DFT-r2SCAN predicts that Al$_{3}$Se$_{2}$S (C2/m) (C2/m ordered phase) has a mean atomic volume of 19.1 Å³/atom.

DFT-r2SCAN gives RbIBr$_{6}$ (P$\bar{1}$) a mean atomic volume of 38.8 Å³/atom.

DFT-r2SCAN predicts that IrGe (P6$_{3}$mc) has a mean atomic volume of 20.7 Å³/atom. Experimentally, IrGe (Pnma) has a volume of 15.37 Å³/atom (diffraction).

SevenNet-l3i5 (machine-learned potential) gives CrIn12 (Im-3) (remark: not the ground state) a mean atomic volume of 25.5 Å³/atom.

DFT-PBEsol predicts that In$_{3}$GaAsSb$_{3}$ (Pm) has a mean atomic volume of 31.4 Å³/atom.

DFT-PBEsol predicts that Zr$_{2}$CoNi (Amm2) (uniaxial strain ∥ [001]: -3%) has a mean atomic volume of 15.8 Å³/atom.

DFT-r2SCAN gives CsBe$_{4}$As$_{3}$ (P4/mmm) (uniaxial strain ∥ [001]: +1.5%) a mean atomic volume of 19.1 Å³/atom.

PET-OMat-S (machine-learned potential) predicts that MgLa$_{2}$NiIn (P4/mmm) has a mean atomic volume of 28.3 Å³/atom.

r²SCAN+rVV10 gives Ba$_{2}$CoAgN (P4/mmm) a mean atomic volume of 23.3 Å³/atom.

rVV10 gives C$_{6}$H$_{10}$Cl$_{4}$N$_{4}$Pd (P$\bar{1}$) a mean atomic volume of 12.4 Å³/atom.

MACE-MPA-0 (machine-learned potential) predicts that GaAlP$_{2}$ (Cm) has a mean atomic volume of 20.9 Å³/atom.

DFT-PBEsol predicts that Al$_{7}$P$_{2}$BiSb$_{4}$ (R3m) has a mean atomic volume of 27.0 Å³/atom.

PET-OMat-S (machine-learned potential) gives Sn$_{4}$S$_{3}$Te (Cmmm) (under an applied pressure of 8 GPa) a mean atomic volume of 23.8 Å³/atom.

LDA+U predicts that SrSiNbVO$_{8}$ (P3) has a mean atomic volume of 13.6 Å³/atom.

DFT-PBEsol gives Hf$_{4}$AlC$_{2}$Se (P$\bar{6}$m2) a mean atomic volume of 15.9 Å³/atom.

MACE-MPA-0 (machine-learned potential) gives La$_{2}$Pt$_{2}$Ag (Cmmm) a mean atomic volume of 25.4 Å³/atom.

mBEEF gives AlB2-type YSi$_{2}$ (uniaxial strain ∥ [0001]: -1%) a mean atomic volume of 18.7 Å³/atom. In the lab, unstrained YSi2 (P6/mmm) shows a volume of 17.71 Å³/atom (diffraction).

DFT (LDA) gives Ag$_{3}$In$_{2}$Sn$_{3}$ (R$\bar{3}$m) a mean atomic volume of 21.6 Å³/atom.

HISS gives Rh$_{2}$Ga$_{2}$Sn (P$\bar{3}$m1) a mean atomic volume of 16.6 Å³/atom.

r²SCAN+rVV10 gives GaGeTe$_{3}$ (P$\bar{3}$1m) a mean atomic volume of 30.0 Å³/atom.

DFT-HSE06 gives RhPt$_{5}$Ni$_{4}$ (P4/mmm) a mean atomic volume of 13.8 Å³/atom.

DFT-PBEsol gives CrCdO$_{6}$I (P$\bar{3}$1c) (treated as non-magnetic) a mean atomic volume of 12.2 Å³/atom.

WC gives MnGa2Al6 (P-62m) a mean atomic volume of 15.7 Å³/atom.

DFT-r2SCAN gives CsNa$_{2}$CdF$_{5}$ (Immm) a mean atomic volume of 16.7 Å³/atom.

PET-OMAD-S (machine-learned potential) predicts that L12 PdCu$_{3}$ has a mean atomic volume of 12.2 Å³/atom. Experimentally, PdCu3 (Pm-3m) has a volume of 12.56 Å³/atom (diffraction).

MACE-MPA-0 (machine-learned potential) predicts that Y$_{3}$Sc$_{3}$Ta$_{2}$O$_{14}$ (C2) has a mean atomic volume of 12.9 Å³/atom.

DFT-r2SCAN gives Ni$_{5}$Cu$_{3}$In$_{4}$ (P3m1) (under an applied pressure of 4 GPa) a mean atomic volume of 13.6 Å³/atom.

PET-OMat-S (machine-learned potential) gives NbIr2Co (Amm2) a mean atomic volume of 14.3 Å³/atom.

DFT (LDA) gives Ta2VFe3 (R-3m) (+4.5% biaxial strain in the (0001) plane) a mean atomic volume of 13.1 Å³/atom.

PET-OMat-S (machine-learned potential) predicts that CoAu$_{5}$In$_{2}$Bi$_{2}$ (P3m1) (under an applied pressure of 0.5 GPa) has a mean atomic volume of 22.2 Å³/atom.

DFT-PBEsol predicts that Lu$_{4}$Sb$_{3}$Se (Pmm2) has a mean atomic volume of 26.5 Å³/atom.

rev-vdW-DF2 predicts that LuAlCl$_{6}$ (C2) has a mean atomic volume of 25.1 Å³/atom.